First-principles data

Crystal, Space group, experiment, Functional, Compression modulus [GPa]
potassium permanganate, "Pnma, orthorhombic", -, r²SCAN+rVV10, 26
NiAl3O4(OH)4, P-1, -, r²SCAN+U, 144
In2SiF6, "Fm-3m, cubic", -, r²SCAN+rVV10, 28
Ga5P3Se2S, Pmm2, -, r2SCAN meta-GGA, 61
Cu2BeO3, "P-4m2, tetragonal", -, r²SCAN+U, 184
Ti4Mo2Mn7, "R-3m, rhombohedral", -, DFT (PBEsol), 240
ZnHf2O5, "Cmcm, orthorhombic", -, r2SCAN meta-GGA, 167
Li2CdGe, P-3m1, -, r2SCAN meta-GGA, 41
ScRhB, "P2/m, monoclinic", -, r2SCAN meta-GGA, 182
CaCeBiAuO6, "P2/m, monoclinic", -, DFT (PBEsol), 94
HfW2O5, "Cmcm, orthorhombic", -, r²SCAN+U, 155
Mg3VO4, "R-3m, rhombohedral", -, r²SCAN+U, 171
B4 magnesium selenide, -, "MgSe (Fm-3m): bulk modulus 62.8 GPa (powder, energy-dispersive X-ray diffraction under pressure)", r²SCAN+rVV10, 51
K2AgMg4Ga4NOF24, Pm, -, r2SCAN meta-GGA, 50
Ta4W, I4/m, -, r2SCAN meta-GGA, 219
ZrSi2N4, "I-4, tetragonal", -, r2SCAN meta-GGA, 137
Hf3V7MnAl, "P3m1, trigonal", -, r2SCAN meta-GGA, 98
NiPd6Sb, "Fm-3m, cubic", -, r2SCAN meta-GGA, 171
BaMoO3, "Pn-3, cubic", -, r2SCAN meta-GGA, 143
LiLa3HfTiO9, "P3c1, trigonal", -, r2SCAN meta-GGA, 109
Ni5Pd2Cu, "P4/mmm, tetragonal", -, DFT (PBEsol), 212
LiAg6Ni4O12, P2/m, -, r2SCAN meta-GGA, 133
NbWCN, "Pmm2, orthorhombic", -, r2SCAN meta-GGA, 365
YThCo2, "I4_1md, tetragonal", -, r2SCAN meta-GGA, 75
KNa2NiO2, "I4/mmm, tetragonal", -, r2SCAN meta-GGA, 45
TiCoGe, "Pnma, orthorhombic", -, r2SCAN meta-GGA, 158
Hf2Ni9Sn, "P-3m1, trigonal", -, DFT (PBEsol), 198
ZrSn2O4, "C2/m, monoclinic", -, r²SCAN+rVV10, 43
Ti5Mo2, "R-3m, rhombohedral", -, r2SCAN meta-GGA, 141
MoPO4·H2O, "C2/c, monoclinic", -, r2SCAN meta-GGA, 73
Nb5Ge3, I4/mcm, -, r2SCAN meta-GGA, 190
Ti3Cr2Ga3O, "P6_3/mcm, hexagonal", -, r2SCAN meta-GGA, 136